Formula & Space group & System & Functional & Remark & Result & experiment \\
\hline
MnVO4 & #63 & temperature: 300, grain: 50 & Boltzmann equation in r2SCAN+U+rVV10 & without scattering by spins & mean lattice thermal conductivity at 300 K by the Boltzmann equation in r2SCAN+U 6.77 W/(m K); lattice thermal conductivity in its worst direction at 300 K by the Boltzmann equation in r2SCAN+U 5.44 W/(m K); ratio of the best direction's lattice thermal conductivity to the worst's at 300 K by the Boltzmann equation in r2SCAN+U 1.37; mean lattice thermal conductivity in r2SCAN+U with dispersion forces at 300 K in grains of 50 nm 4.5 W/(m K) & - \\
Ho6RuO12 & #148 & - & r2SCAN with the gap of HSE06, with independent particles & - & film's extinction coefficient k at 193 nm 0.57; film's refractive index n at 193 nm 2.25 & - \\
ScPdGa & Pnma & - & DFT (r2SCAN) & - & resistivity at 300 K of a square wire 8 nm wide in r2SCAN, with any correction for spin-orbit coupling 44.7 μΩ cm; Drude lifetime of the electrons at 300 K in r2SCAN, with any correction for spin-orbit coupling 5.6 fs; phonon-limited resistivity at 77 K by Ziman's formula in r2SCAN, with any correction for spin-orbit coupling 8.57 μΩ cm; plasma energy in r2SCAN, with any correction for spin-orbit coupling 4.65 eV; rise of the phonon-limited resistivity with temperature at 300 K in r2SCAN, with any correction for spin-orbit coupling 0.345 % per K; ratio of the highest to the lowest resistivity by direction in r2SCAN, with any correction for spin-orbit coupling 1.35 & - \\
Tb3Pt4Ga7 & #12 & - & DFT (r2SCAN) & 4f moments left out & magnetic moment 0.00 μB per atom & - \\
orthorhombic perovskite barium hafnium sulfide & - & - & r2SCAN+rVV10 & - & computed band gap 1.53 eV & - \\
zircon lutetium vanadate & - & - & DD-r2SCANH with spin-orbit coupling & - & computed band gap 5.46 eV & optical gap = 3.76 eV (at an unstated temperature, by optical absorption, on a single crystal) \\
ordered Cd0.8Zn0.2Te (310) & #82 & - & DFT (r2SCAN) & - & surface energy 0.37 J/m² & - \\
ordered CuGa0.5Al0.5O2 & #164 & - & hybrid DFT (HSE06) & - & computed band gap 2.87 eV & CuGa0.5Al0.5O2 (alloy, R-3m): band gap = 2.84 eV (optical absorption) \\